Compound; Space group; Case; experiment; Functional; Calculated E_gap [eV]
Si3Ge5; R3m; +3% biaxial strain in the (0001) plane, other dimensions held; -; evGW0@r2SCAN; 0.7
NiCuNb; Pma2; -; -; DFT-LDA; 0.0
PbPd2Sc2; P4/mbm; -; -; HSE06 hybrid DFT; 0.0
FeGe2; I4/mcm; +0.75% uniaxial strain along [001]; unstrained FeGe2 (I4/mcm): band gap 0 eV (metallic, no gap); WC; 0.0